Computed values

Calculations on Cs2MgMnAg2S4 (C222) with HSE06 yield a volume per atom of 28.0 Å³/atom.
Calculations on HfCuPb (Pnma) (+1% equibiaxial strain in (100)) with r²SCAN yield a volume per atom of 19.6 Å³/atom.
With HSE06, we obtain for NbCo3Si5 (I-4m2) a volume per atom of 13.2 Å³/atom.
Calculations on ScBi3Ru2O9 (C2/m) with SevenNet-0 (machine-learned potential) yield a volume per atom of 13.5 Å³/atom.
With MACE-MPA-0 (machine-learned potential), we obtain for Gd2Rh3Al (R-3m) a volume per atom of 18.4 Å³/atom.
Measurements on AuCu (P4/mmm) find a volume of 14.39 Å³/atom (diffraction). With EAM (force field), we obtain for AuCu (Pm-3m) a volume per atom of 14.2 Å³/atom.
In the lab, Se (P21/c) shows a volume of 30.13 Å³/atom (diffraction). Calculations on Se (Cmme) with optB88-vdW yield a volume per atom of 30.8 Å³/atom.
Calculations on LaIrCoSi2 (I-4m2) with LDA yield a volume per atom of 16.2 Å³/atom.
Experiment gives NaBF4 (Cmcm) a volume of 12.11 Å³/atom (diffraction). With GGA-PBEsol, we obtain for ferruccite (NaBF4) a volume per atom of 12.0 Å³/atom.
With r²SCAN+rVV10, we obtain for Ta4Cu (I4/m) a volume per atom of 16.8 Å³/atom.
Calculations on PtAu15 (P-6m2) with SevenNet-l3i5 (machine-learned potential) yield a volume per atom of 18.0 Å³/atom.
Calculations on Mn2NiIn3 (P4/mmm) (+2% equibiaxial strain in (110)) with GGA-PBEsol yield a volume per atom of 16.4 Å³/atom.